Simulation summary

At the PBE level, the Co-Ag compound CoAg (R-3m) shows a magnetization M of 0.88 Bohr magnetons per atom.
At the Stillinger-Weber (force field) level, ordered Zn0.75Hg0.25Se (Pm) ((010) plane strained biaxially by -0.5%) shows an E_strained − E_unstrained of 0.401 meV/atom and a mean in-plane stress σ∥ (positive = tensile) of -0.543 GPa.
At the PBE level, the indium gallium aluminum nitride InGaAl2N4 (P3m1) (+2% [0001] uniaxial strain) shows a lowest optical phonon frequency at Γ (imaginary shown as negative) of 83.61 cm-1.
At the PBE level, cubic PbHfO3 (Pm-3m) (optimized from Pm-3m input geometry) shows a formation energy from the elements of -2.47 eV atom⁻¹.
According to LDA, a sheet of GeSb2SeTe3 (uniaxial strain of +1% parallel to the shortest primitive vector) (remark: doubtful) has an ionization potential (IP) of 5.24 eV.
According to PBEsol, the lead zirconium titanium oxide Pb3ZrTi2O9 (Pmm2) ((001) plane strained biaxially by -0.8%) has a calculated direct band gap of 2.366 eV.
According to MEAM (force field), the Mn-Co-Ni compound MnCoNi6 (P4/mmm) has a second-order elastic constant C44 of 109.9 GPa.
At the GFN1-xTB (tight binding) level, dhcp Cu shows a volume of 14.0 Å³/atom. In experiments on Cu (Fm-3m), the volume is 11.81 Å³/atom (diffraction).
According to PBEsol, GdZnPO (R-3m) (+0.5% [1-100] uniaxial strain) has a largest on-site spin moment of 6.763 μ_B, an E_strained − E_unstrained of 0.182 meV/atom and a uniaxial normal stress (compression negative) of 0.800 GPa.
According to optB88-vdW, C15 HfCo2 (+3% [001] uniaxial strain) has a calculated band gap of 0.00 eV.
At the PBE level, cubic perovskite RbZnF3 (Pm-3m) (+2% biaxial strain in the (110) plane) shows a volume of 15.1 Å³/atom. In the lab, unstrained RbZnF3 (P63/mmc) shows a volume of 14.50 Å³/atom (diffraction).
At the SCAN level, vacancy-ordered double perovskite Rb2SeBr6 (Fm-3m) (remark: doubtful: it includes the strain energy of another functional's geometry) shows a formation energy from the elements of -1.19 eV atom⁻¹.
According to PBEsol, the nickel gallium arsenide NiGaAs (F-43m) (using the NiSiAs cell parameters) has a magnetization M of 0.00 Bohr magnetons per atom.
At the revPBE+D3 level, ordered GaSe0.5S0.5 (P63mc) ((0001) plane strained biaxially by +1.5%) shows a volume of 24.1 Å³/atom.
At the r2SCAN level, w-BN shows a volume of 5.9 Å³/atom. Measurements on BN (F-43m) find a volume of 5.91 Å³/atom (diffraction).
According to PBE, Cu3TeS3Cl (R3m) (-2.4% biaxial strain in the (10-10) plane) (remark: doubtful) has a d_min(Cl–first shell) of 2.442 Å.
According to PBE, ordered Sn0.5Si0.5O2 (P21) ((001) plane strained biaxially by +1%) has a volume of 18.7 Å³/atom.
At the LDA (VWN) level, α-PbSnF4 (P4/nmm) shows a calculated direct band gap of 3.365 eV. Measurements on PbSnF4 (fluorite, Fm-3m) find a band gap of 3.5 eV (quenched to room temperature).
At the r2SCAN level, Mn6AuGaC2 (P4/mmm) (+0.5% biaxial strain in the (100) plane) (remark: doubtful: it includes the strain energy of another functional's geometry) shows an E_strained − E_unstrained of -2.578 meV/atom.
According to HSE06@PBE, Mg2ZnO3 (P-3m1) (+3% uniaxial strain along [0001], other dimensions held) has a calculated direct band gap of 4.472 eV.
According to r2SCAN+D3(BJ), gamma-InSe (R3m) has a lattice parameter a of 4.024 Å, a cell length c of 25.30 Å, a density ρ of 5.442 g/cm^3 and an average nearest-neighbour interatomic distance of 2.645 Å. In the lab, it shows a = 4.001 Å (γ, single crystal) and a density of 5.53 g/cm³ (rhombohedral).
At the PBEsol level, gamma-Si3N4 ((001) plane strained biaxially by +1.2%) shows an average electron effective mass of 0.38 m_0. When Si3N4 (amorphous) is measured, the electron mass is 0.5 m_e (film, approximate value).
According to r2SCAN, the ruthenium nickel germanide RuNiGe2 (Pmn21) ((010) plane strained biaxially by -2%) has a maximum distance from Ni to its first-shell neighbors of 2.558 Å and a strain perpendicular to the (010) plane of 1.949 %.
At the PBEsol level, the platinum nickel germanide PtNiGe2 (Pmc21) (+1.2% [010] uniaxial strain) shows a maximum distance from Ge to its first-shell neighbors of 2.905 Å and a mean transverse strain ε_trans of -0.379 %.